| crystal | symmetry | system | experimental value | theory | remark | result |
|---|---|---|---|---|---|---|
| PbSn4Se5(100) surface | I4/mmm, No. 139 | 8.5 Å thin film | - | GGA-PBEsol | - | ionization potential 4.52 eV |
| In3P2As | P3m1 | (11-20) surface, 6.3 Å film | - | GGA-PBEsol | - | ionization potential 5.11 eV |
| PtPdSi2(010) surface | Pmc2_1, No. 26 | 12.0 Å thin film | - | r²SCAN | - | ⟨d_NN⟩ 2.400 Å; geometric slab thickness excluding atomic radii 10.83 Å; separation of the closest pair of atoms 2.374 Å |
| Mg2Cd2STe3 | Pmm2, No. 25 | In_Cd (next to 4 Te), 1 out of 8 | - | DFT-LDA | doubtful | total spin magnetic moment of the cell 0.499 μ_B; highest spin magnetic moment among all atomic sites 0.130 μ_B |
| BiBr3 | C2/m | - | - | HSE06@PBE | - | theoretical minimum direct band gap 3.452 eV |
| orthorhombic NiGe | Pnma | (010) surface, 3.5 Å film | - | GGA-PBEsol | - | near-Fermi-level density of states (DOS, window half-width ≈ 0.4 eV) 0.630 states/eV per atom |
| B31 MnP | - | - | saturation moment per atom = 0.6 μB | r²SCAN | - | net spin moment 0.81 μB per atom |
| InGaAl2As2Sb2 | Fmm2, No. 42 | - | - | GGA-PBE | - | mass density 4.659 g/cc; ⟨d_NN⟩ 2.583 Å; unit-cell edge length a 8.593 Å; length of lattice vector b 8.637 Å; unit-cell parameter c 12.14 Å; average distance between Ga and its 4 nearest neighbours 2.590 Å |
| Ge3Si3N8 | P-6, No. 174 | neutral N_Ge, supercell size: 28 atoms, reference: pure elements | - | GGA-PBEsol | - | ΔE_f 6.96 eV |
| Li2ZnSi3 | Cm, No. 8 | - | - | GGA-PBE | - | unit-cell edge length a 7.042 Å; length of lattice vector b 4.066 Å; unit-cell parameter c 6.562 Å |
| Mg2AsI | R3m | (11-20) surface, 6.6 Å film | - | PET-OMAD-S (machine-learned potential) | - | surface formation energy 0.34 J/m² |
| B1 LiCl(110) surface | - | 3.6 Å thin film | - | GGA-PBEsol | - | electron affinity χ 1.74 eV |
| In3GaTe2Se2 | P3m1, No. 156 | Bi_Te (site 1 of 2), 1 out of 8 | - | DFT-LDA | doubtful: the moment doesn't fit the electron count, so bands are partly filled on this k-mesh | total spin magnetic moment of the cell 0.555 μ_B; highest spin magnetic moment among all atomic sites 0.104 μ_B |
| GaAl2 | C2/c | (001) surface, 9.2 Å film | - | DFT-LDA | - | WF 4.13 eV |
| GaS | R-3m | sheet, 4 layers | - | PBE+D3(BJ) | - | cleaving energy 0.29 J/m² |
| TaVC | P3m1, No. 156 | - | - | GGA-PBE | - | elastic stiffness coefficient c13 121.6 GPa; elastic stiffness coefficient c33 448.1 GPa; elastic stiffness coefficient c44 95.31 GPa; Hill-averaged Poisson ratio 0.277; v_L (polycrystal) 6.073 km/s; transverse acoustic velocity v_T in polycrystalline form 3.374 km/s |
| HfSi4C5 | I-4 | neutral Si-on-C antisite (next to 1 Hf and 3 Si), 40-atom cell | - | GGA-PBEsol | - | theoretical max. energy gap near E_F 0.947 eV; theoretical energy gap between occupied and unoccupied states 0.947 eV |
| CoCuAl(110) surface | I4mm, No. 107 | 4.0 Å thin film | - | GGA-PBEsol | - | theoretical band gap 0.00 eV |
| HfZrS2Se2 | - | isolated sheet | - | GGA-PBEsol | - | unit-cell edge length a 3.663 Å; length of lattice vector b 6.348 Å; ⟨d_NN⟩ 2.580 Å; vertical distance between the top and bottom atoms 3.239 Å; average distance between Se and its 3 nearest neighbours 2.664 Å |
| ZrTiO4 | I4_1/a, No. 88 | - | - | rigid-ion Morse (force field) | doubtful: the cell and its end members may not have kept one structure | alloy formation enthalpy from the P42/nmc parent compounds ZrO2 and TiO2 -19.23 meV per atom |
| rutile SnO2(001) surface | - | 9.6 Å thin film | SnO2 (rutile, P42/mnm): ionisation energy = 8.5 eV | GGA-PBEsol | - | ionization potential 6.59 eV |
| BaMgGe | - | slab model of the (100) surface, thickness ≈ 12 Å | - | r²SCAN | doubtful | near-Fermi-level density of states (DOS, window half-width ≈ 0.2 eV) 0.183 states/eV per atom |
| SnSeS | P1, No. 1 | isolated sheet, 2-layer-thick film | - | PBE+D3(BJ) | doubtful | electron affinity χ 5.32 eV |
| MoP2(100) surface | C2/m, No. 12 | 14.9 Å thin film | - | GGA-PBEsol | - | WF 4.66 eV |
| rock-salt PbTe | Fm-3m, No. 225 | neutral H_i, 32-atom host supercell, Te-rich regime | - | GGA-PBE | doubtful: it includes the strain energy of another functional's geometry | ΔE_f 1.58 eV |
| BiSeI | Pnma, No. 62 | Te_I, 1 out of 8 | - | rev-vdW-DF2 | - | total spin magnetic moment of the cell 0.999 μ_B; highest spin magnetic moment among all atomic sites 0.345 μ_B |
| MnCuCdAl | P4mm, No. 99 | - | - | WC | - | net spin moment 0.65 μB per atom |
| Re2N(10-10) surface | P6_3/mmc, No. 194 | 9.8 Å thin film | - | GGA-PBE | - | WF 5.45 eV |
| MgZnRh4O8 | F-43m, No. 216 | - | - | DFT-LDA | - | electron band mass 0.52 mₑ |
| TiO2(001) surface | Pnma, No. 62 | 4.5 Å thin film | TiO2 (P42/mnm): ionisation energy = 7.36 eV (single crystal, (001) face, photoelectron spectroscopy) | GGA-PBE | - | ionization potential 6.39 eV |
| ilmenite LiNbO3(11-20) surface | - | 7.8 Å thin film | LiNbO3 (R3c): electron affinity = 1.5 eV | GGA-PBEsol | - | electron affinity χ 3.30 eV |
| YMnAl | - | (100) film, about 10 Å thick (on the ordered crystal's own axes), with As for the outermost Al | - | GGA-PBEsol | doubtful | near-Fermi-level density of states (DOS, window half-width ≈ 0.2 eV) 1.019 states/eV per atom; spin polarization near E_F -6.34 %; highest spin magnetic moment among all atomic sites 3.116 μ_B |